Computed values

crystal & space group & case & method & remark & calculated band gap [eV] & expt. \\
\hline
In1 N4 Sc1 Y2 & #139 & - & LDA & - & 0.5 & - \\
Nb3 Rh1 & #223 & +1.6% equibiaxial strain in (001) & WC & - & 0.0 & unstrained Nb3 Rh1 (A15, Pm-3n): band gap = 0 eV (a metal, no gap) \\
Hg1 S2 Zn1 & #156 & +1% uniaxial strain parallel to [11-20] & GGA-PBEsol & - & 0.2 & - \\
CdZnSnO4 & Pmc21 & at 4 GPa & PW91 & - & 0.6 & - \\
Al6 As1 P5 & #156 & +2% equibiaxial strain in (0001) & GW (G₀W₀@PBE) & - & 2.1 & - \\
C4 Si3 Ta1 & #8 & +0.5% equibiaxial strain in (100) & AM05 & - & 0.0 & - \\
B2 Ga3 N6 Sb1 & #156 & - & LDA & - & 0.0 & - \\
As2 Au1 Ba1 In1 & #156 & -1.5% uniaxial strain parallel to [0001] & HSE06 & - & 0.0 & - \\
Cu1 O1 & - & ultrathin sheet & HSEsol & - & 0.0 & - \\
AuIn4 & Ccce & +4.5% shear strain between [001] and [010] & r²SCAN & - & 0.0 & - \\
Al1 B3 N4 & #44 & - & LDA & - & 2.8 & - \\
baddeleyite-type HfO$_{2}$ & - & - & HSE06@PBE & - & 5.8 & band gap = 5.8 eV (monoclinic) \\
H2 Mg4 O5 & #164 & +1.5% strain along [1-100], no Poisson relaxation & LDA & - & 4.1 & - \\
4H-SiC & #186 & +4.5% equibiaxial strain in (0001) & HSE06@PBE & - & 2.7 & unstrained SiC (4H, P63mc): band gap = 3.23 eV (indirect) \\
Al2 As1 P1 & #31 & - & GW (G₀W₀@PBE) & - & 2.0 & - \\
Ge1 N4 Si1 Sn1 & #11 & -3% equibiaxial strain in (001) & HSE06@PBE & - & 3.3 & - \\
Nb1 O5 Ta1 & #12 & pressurized to 6 GPa & r²SCAN & - & 2.5 & - \\
defect chalcopyrite HgAl$_{2}$Se$_{4}$ & #82 & -1.5% equibiaxial strain in (110) & mBJ & - & 2.3 & - \\
Co4HfZrSi4 & Cmmm & +6.75% shear strain between [001] and [100] & GGA-PBE & - & 0.0 & - \\
Cd2 Mn1 Se1 Te2 & #44 & - & GGA-PBEsol & - & 0.3 & - \\
O1 S1 Sn1 & #198 & +3% uniaxial strain parallel to [110] & GGA-PBE & - & 0.2 & - \\
As2 Ge2 Te5 & #164 & -0.8% equibiaxial strain in (0001) & HSE06@PBE & - & 0.5 & - \\
Mo6 Ni1 Rh1 & #200 & +2% equibiaxial strain in (110) & GGA-PBE & - & 0.0 & - \\
Cu2 Lu1 Y1 & #225 & - & r²SCAN & - & 0.0 & - \\
K3 O8 Ta1 & #121 & - & r²SCAN & - & 3.8 & - \\
ZnCdHfGeO6 & R3 & +2.25% biaxial strain in the (0001) plane & GGA-PBE & - & 2.1 & - \\
BaTiO3 & Pm-3m & on the lattice of SrTiO3 & B3LYP & - & 3.6 & unstrained BaTiO3 (Pm-3m): band gap = 3.41 eV (thermal gap from high-temperature equilibrium conductivity (above 600 C), conductivity minimum vs PO2) \\
Nb1 O4 Sc1 & #115 & - & GW (G₀W₀@PBE) & - & 3.0 & Nb1 O4 Sc1 (P2/c): optical gap = 4.8 eV (from a fit with excitons, not a Tauc plot, at room temperature, by diffuse reflectance, on a powder) \\
Ga1 Mn3 P1 & #221 & - & HSE03 & not the ground state & 0.0 & - \\
Ba2 Nb1 O6 Sc1 & #38 & same cell size and shape as ScPb$_{2}$NbO$_{6}$ & GGA-PBE & - & 1.8 & - \\
Ga2 S1 Se1 & #31 & - & GW (G₀W₀@PBE) & - & 2.5 & - \\
Al1 Ga1 N1 P1 & #156 & - & HSE06 & - & 0.0 & - \\